When AsNi₂Pd₂Sb [P4mm] is calculated with DFT-HSE06, the cell volume per atom is 15.0 Å³ per atom. We ran PBE+U on CEuPt₂ [P6₂22] and found that its cell volume per atom is 17.1 Å³ per atom. When C₂₆H₁₂Se₈ [P1̄] is calculated with r2SCAN+D3(BJ), the cell volume per atom is 13.7 Å³ per atom. When Ba2SrGaO [P4/mmm] is calculated with DFT-r2SCAN, the cell volume per atom is 30.3 Å³ per atom. When IrTi3 (Pm-3n) is measured, the volume is 15.71 Å³/atom (diffraction). When A15 IrTi₃ is calculated with r2SCAN+SOC, the cell volume per atom is 15.6 Å³ per atom. As measured, unstrained Pd2Si (P-62m) has a volume of 13.94 Å³/atom (diffraction). We ran DFT-HSE06 on Pd₂Si [P6̄2m] (under biaxial strain of +1% in the (101̄0) plane) and found that its cell volume per atom is 14.1 Å³ per atom. Experiment gives NiO (Fm-3m) a volume of 9.11 Å³/atom (diffraction). When NiO [I4/m] is calculated with DFT-r2SCAN, the cell volume per atom is 10.4 Å³ per atom. When C₄H₁₀N₂S₄ [P2₁/c] is calculated with rVV10, the cell volume per atom is 12.4 Å³ per atom. When CoNiO₄Zn [Imma] is calculated with DFT-PBEsol, the cell volume per atom is 9.5 Å³ per atom. When HgPb₃Te₄ [P1] (ordered, space group P1, 46% unlike pairs) is calculated with GFN1-xTB (tight binding) (remark: doubtful), the cell volume per atom is 29.5 Å³ per atom. We ran DFT-HSE06 on As₂CsMg₄Sb [P4/mmm] (under biaxial strain of +2% in the (100) plane) and found that its cell volume per atom is 30.0 Å³ per atom. When Sc2CoAs [Amm2] is calculated with DFT-r2SCAN, the cell volume per atom is 17.3 Å³ per atom. We ran DFT-r2SCAN on AlPtRh₃ [Imm2] and found that its cell volume per atom is 14.0 Å³ per atom. When MoN₄Ru₂Ti [P3̄m1] is calculated with SevenNet-0 (machine-learned potential), the cell volume per atom is 10.8 Å³ per atom. We ran MACE-MPA-0 (machine-learned potential) on InNi₂Sm₂ [Cmmm] and found that its cell volume per atom is 21.7 Å³ per atom. In experiments on unstrained CaGe2O5 (P1), the volume is 11.28 Å³/atom (diffraction). When titanite-type CaGe2O5 [C2/c] (-2.4% biaxial strain in the (100) plane) is calculated with DFT-PBEsol, the cell volume per atom is 11.0 Å³ per atom. When Pb₄SSeSn₄Te₆ [P1̄] is calculated with DFT-PBEsol, the cell volume per atom is 30.5 Å³ per atom. When Mg₆PtRh₂ [P3̄m1] (under biaxial strain of -1% in the (0001) plane) is calculated with DFT-r2SCAN, the cell volume per atom is 16.4 Å³ per atom. When Al₃Hf₂Zr₂ [P6/mmm] (under biaxial strain of +1% in the (0001) plane) is calculated with DFT-HSE06, the cell volume per atom is 19.6 Å³ per atom. We ran DFT-r2SCAN on CrNi₃Pt₄ [I4/mmm] (remark: doubtful) and found that its cell volume per atom is 13.4 Å³ per atom. As measured, C18H12 (C2/c) at ambient pressure has a volume of 9.49 Å³/atom (125 K, diffraction). When C18H12 [C2/c] (at 2 GPa) is calculated with rVV10, the cell volume per atom is 8.4 Å³ per atom. We ran GFN1-xTB (tight binding) on Nb₈Pt [Fmmm] and found that its cell volume per atom is 18.4 Å³ per atom. We ran DFT-PBEsol on AuPdSn₆ [R3̄] and found that its cell volume per atom is 24.3 Å³ per atom. We ran SOGGA on AlV₂ [I4/mmm] and found that its cell volume per atom is 13.8 Å³ per atom. Experiment gives Bi2Te3 (R-3m) at ambient pressure a volume of 33.87 Å³/atom (diffraction). When Bi₂Te₃ [C2/m] (pressure: 1 GPa) is calculated with GFN1-xTB (tight binding), the cell volume per atom is 27.3 Å³ per atom. We ran DFT-r2SCAN on AlAuO₆Ti₂ [P4/mmm] (pressure: 9 GPa) and found that its cell volume per atom is 10.5 Å³ per atom. We ran DFT-r2SCAN on CuGaMgPt [F4̄3m] and found that its cell volume per atom is 14.5 Å³ per atom. When In5Ga2As7 [R3m] is calculated with DFT-r2SCAN, the cell volume per atom is 26.9 Å³ per atom. We ran DFT-r2SCAN on Al₂Mo₂Ti [P4/mbm] (under biaxial strain of -3.6% in the (110) plane) and found that its cell volume per atom is 14.7 Å³ per atom. We ran DFT-PBEsol on B₂In₃N₇Sc₂ [I4mm] and found that its cell volume per atom is 11.1 Å³ per atom. When C₄HfMoTi₂ [C2/m] is calculated with DFT-HSE06, the cell volume per atom is 10.5 Å³ per atom. We ran r2SCAN+D3(BJ) on C₄H₄TlI₃N₂ [P1̄] (uniaxial strain ∥ [010]: -1.5%) and found that its cell volume per atom is 20.6 Å³ per atom.